| Formula | Space group | Case | experiment | Method | Remark | Result |
|---|---|---|---|---|---|---|
| Hf4N9Y4 | Immm, No. 71 | He_{i} defect | - | r2SCAN meta-GGA | - | Eb of one added He atom -0.39 eV; excess volume of the cell with one added He atom over the pristine cell 1.1 Å³; difference in total cell magnetic moment (with minus without one interstitial He atom) 0.00 μ_B |
| AlBa2O6Ta(210) | Fm-3m, No. 225 | - | - | r2SCAN meta-GGA | - | surface formation energy 1.35 J/m2 |
| Ca4Fe14O25(01-15) | R32, No. 155 | - | - | r2SCAN+U | may be polar | surface formation energy 1.36 J/m2 |
| Au5CuIn(10-1) | P2_1/m, No. 11 | - | - | r2SCAN meta-GGA | - | surface formation energy 0.85 J/m2 |
| FMgSbSr | R-3m, No. 166 | - | - | HSE06 hybrid DFT | - | computed VBM–CBM gap 1.97 eV |
| Rh2Y3 | P4/mbm, No. 127 | - | - | DFT (PBEsol) | - | mean atomic volume 22.1 A^3/atom |
| Ba3BrCa4ClH12 | P-6, No. 174 | - | - | r2SCAN meta-GGA | - | mean atomic volume 16.1 A^3/atom |
| TlV8Se14S2 | Pm | - | - | r2SCAN meta-GGA | - | heat of formation -0.85 eV atom⁻¹ |
| La4CuGaAs2F2 | P63/mmc | - | - | r2SCAN meta-GGA | - | surface energy weighted by Wulff facet area fractions 0.82 J/m2; percentage area of the main crystallographic form in the equilibrium habit 35 %; ECS flatness 1.49; Wulff shape elongation 1; Wadell sphericity of the Wulff polyhedron 0.90; E_form (5 nm NP) -1.905 eV atom⁻¹ |
| GaGe4Mn3(001) | P-4n2, No. 118 | - | - | r2SCAN meta-GGA | - | vacuum work function 4.11 eV |
| C2CaO6Sr(10-14) | R-3, No. 148 | - | - | r2SCAN meta-GGA | - | surface formation energy 0.48 J/m2 |
| N2NaRe | P-6m2, No. 187 | - | - | r2SCAN meta-GGA | - | net magnetization 0.00 μB/atom |
| rhombohedral Bi2Te3 | R-3m, No. 166 | - | band gap 0.15 eV (300 K, optical absorption edge) | HSE06 hybrid DFT | - | computed VBM–CBM gap 0.86 eV |
| MgNi2Tb2 | R-3, No. 148 | - | - | a learned potential, on a structure that the potential relaxed and DFT didn't | - | MLIP-relaxed volume (no DFT relaxation) 20.23 A^3/atom; formation energy from a machine-learning potential on its own relaxed structure without DFT relaxation -0.294 eV atom⁻¹; energy relative to competing phases from a machine-learning potential, on a geometry optimized with the potential but not with DFT 72 meV per atom |
| BaO2 | Pa-3, No. 205 | - | BaO2 (I4/mmm): formation enthalpy -634 kJ/mol, or -2.19 eV/atom (298 K) | r2SCAN+rVV10 | - | heat of formation -1.95 eV atom⁻¹ |
| As3O6Sb | P2_12_12_1, No. 19 | - | - | r2SCAN+rVV10 | - | K0 28 GPa |
| Ga3Mo2S7 | P-6, No. 174 | - | - | vdW-DF3-opt2 | - | net magnetization 0.00 μB/atom |
| As4SbSc4Y | I4/m, No. 87 | - | - | DFT (PBEsol) | - | G 50 GPa; E 125 GPa |
| CdS2 | Pnnm, No. 58 | - | - | r2SCAN meta-GGA | - | heat of formation -0.46 eV atom⁻¹ |
| N3Pt2Ti4 | P-3m1, No. 164 | - | - | DFT (PBEsol) | - | G 120 GPa; E 312 GPa |
| Mn2Si | I4/mmm | - | - | r2SCAN meta-GGA | - | K0 119 GPa |
| O4Ti3 | Pmmm, No. 47 | - | - | r2SCAN+U | - | net magnetization 0.00 μB/atom |
| GeNbRh4 | P4/mmm, No. 123 | - | - | r2SCAN meta-GGA | - | G 110 GPa; E 289 GPa |
| Cu6NaO18Rh9 | C2/m, No. 12 | - | - | r2SCAN meta-GGA | - | D_calc 6.53 g/cm³; energy relative to competing phases 29 meV per atom; cohesive energy per atom 4.53 eV atom⁻¹; density of states at the Fermi energy 0.30 per eV per atom |